Simulation summary

Task: estimate the r²SCAN shifted to the HSE06 gap result for orthorhombic NaK2RbH4 [Cmcm, no. 63].
Answer: direct optical absorption onset E$_{onset}$ at 1 μm⁻¹ 4.36 eV, theoretical absorption onset relative to the band gap 0.06 eV, direct optical absorption onset E$_{onset}$ at 10 μm⁻¹ 4.80 eV, direct contribution to the absorption coefficient at 589 nm 0.00 per μm and ideal solar cell efficiency η (thickness L = 0.5 μm, direct absorption) 0.0 %

Task: estimate the r2SCAN result for Y$_3$Ni$_2$Ga$_4$ [C2/m].
Answer: resistivity–mean free path product along the worst axis 32.8 ×10⁻¹⁶ Ω m²

Q: What does r2SCAN give for Hf3ZrRh2 [P4mm]?
A: The elastic constant C$_{11}$ is 222 GPa, the elastic constant C$_{12}$ is 128 GPa, the elastic constant C$_{13}$ is 118 GPa, the elastic constant C$_{33}$ is 202 GPa, the elastic constant C$_{44}$ is 72.8 GPa and the elastic constant C$_{66}$ is 67.1 GPa.

Task: estimate the r2SCAN result for ZrSiAs [P4/nmm].
Answer: average Bader volume of Zr 13.5 Å3, average Bader volume of Si 18.4 Å3 and average Bader volume of As 22.6 Å3

Task: estimate the r2SCAN result for TbAgAs$_2$ [Pnma].
Answer: number of electrons in occupied 5d states per Tb atom 2.1, number of electrons in occupied 4d states per Ag atom 9.8, band center ε_4d − E$_F$ of occupied Ag states -4.78 eV, number of electrons in occupied 4s states per As atom 1.6, band center ε_4s − E$_F$ of occupied As states -10.86 eV and number of electrons in occupied 4p states per As atom 3.7

Q: What does r2SCAN give for Ta2WSi6 [C222]?
A: The E$_{form}$ is -0.38 eV atom⁻¹.

Task: estimate the r2SCAN result for K2UTiN4 [P2/m].
Answer: m$_h$* (3° from a) 0.75 m0, m$_h$* along b 0.86 m0 and hole effective mass at 3 degrees from the direction perpendicular to the ab plane 3.4 m0

Q: What does r2SCAN give for SrLaAg$_2$ [Fm$\bar{3}$m]?
A: The elastic constant C$_{11}$ is 66.4 GPa, the elastic constant C$_{12}$ is 33.8 GPa and the elastic constant C$_{44}$ is 21.6 GPa.

Task: estimate the r2SCAN result for YPd6Al [P4/mmm].
Answer: reflectance trough wavelength 740 nm and reflectance at the dip 53 %

Task: estimate the r²SCAN+rVV10 result for Tl$_2$GeIBrCl$_2$ [I4mm].
Answer: E$_{form}$ -0.88 eV atom⁻¹

Experimentally, Ni3MoO4(TeO3)2 (P212121) has a volume of 13.81 Å³/atom (293 K, diffraction).
Q: What does r²SCAN+U give for Ni3MoO4(TeO3)2 [P212121]?
A: The average volume per atom is 13.9 Å^3/atom.

Q: What does r2SCAN give for ScPd$_5$Se [P4/mmm]?
A: The elastic constant C$_{11}$ is 190 GPa, the elastic constant C$_{12}$ is 122 GPa, the elastic constant C$_{13}$ is 120 GPa, the elastic constant C$_{33}$ is 178 GPa, the elastic constant C$_{44}$ is 59.6 GPa and the elastic constant C$_{66}$ is 65.1 GPa.